Simulation summary

MACE-MPA-0 (machine-learned potential) run on Sn3Ge3P8 [R-3m] finished: bulk modulus K = 69 GPa
DFT (PBEsol) run on ZrHfO₄ [No. 123], on the lattice of ZrTiO4 finished: hole effective mass mh* harmonically averaged over directions = 0.699 m₀
DFT (PBEsol) run on KNaNb2O6 [R3m], +3.6% shear strain between [0001] and [1-100] finished: effective mass of electrons = 0.46 m₀
DFT (PBEsol) run on Lu₄ScGaAl₂O₁₂ [No. 146], +1.2% uniaxial strain along [1-100] finished: calculated energy band gap = 3.56 eV
rev-vdW-DF2 run on Ga₂AlB₃N₆ [No. 146], at 3 GPa finished: volumetric strain = -7.564 %
PET-MAD-S 1.6 (machine-learned potential) run on LaRu4P12 [Im-3] finished: cell volume per atom = 15.6 Å³ per atom
DFT (PBE) run on IrPt₂ [No. 71], +1% biaxial strain in the (001) plane finished: d_max from Ir to its first coordination shell = 2.827 Å, (001) out-of-plane strain = -0.893 %
DFT (PBEsol) run on SiGe [No. 194] finished: cell volume per atom = 17.6 Å³ per atom
GFN1-xTB (tight binding) run on Mo₃ReS₈ [No. 6], +0.8% biaxial strain in the (001) plane (remark: doubtful: it relaxed to a cell whose proportions differ from the given one's by over 8%) finished: cell volume per atom = 17.8 Å³ per atom
DFT (PBE) run on SnGeS3Se [Ima2], +3% biaxial strain in the (001) plane finished: cell volume per atom = 24.6 Å³ per atom
PBE+D3(BJ) run on Al₂B₄N₃P₃ [No. 8], -1% biaxial strain in the (001) plane finished: d_max from P to its first coordination shell = 1.874 Å, (001) out-of-plane strain = 0.339 %
DFT-LDA run on Cs₂TlNiF₆ [No. 225] finished: cell parameter a = 8.707 Å, mass density = 6.470 g cm⁻³, mean nearest-neighbour distance = 2.187 Å, distance from nickel to the closest atom in its first coordination shell = 1.889 Å, d_max from Ni to its first coordination shell = 1.889 Å
PET-OMat-S (machine-learned potential) run on In₂Al₂PAs₃ [No. 160] finished: cell volume per atom = 25.7 Å³ per atom
DFT (PBEsol) run on In₄BP₃Sb₂ [No. 8] finished: mass density = 5.366 g cm⁻³, mean nearest-neighbour distance = 2.390 Å, cell parameter a = 21.88 Å, unit-cell edge length b = 4.046 Å, c lattice constant = 5.851 Å, ∠(a, c) of the conventional cell = 105.5 degrees
DFT (PBEsol) run on CdZn₃O₄ [No. 8] (remark: doubtful: it includes the strain energy of another functional's geometry) finished: ΔHf = -1.31 eV/atom
SevenNet-l3i5 (machine-learned potential) run on B2 YRh [Pm-3m] finished: cell volume per atom = 20.4 Å³ per atom [experiment: volume = 19.77 Å³/atom (diffraction)]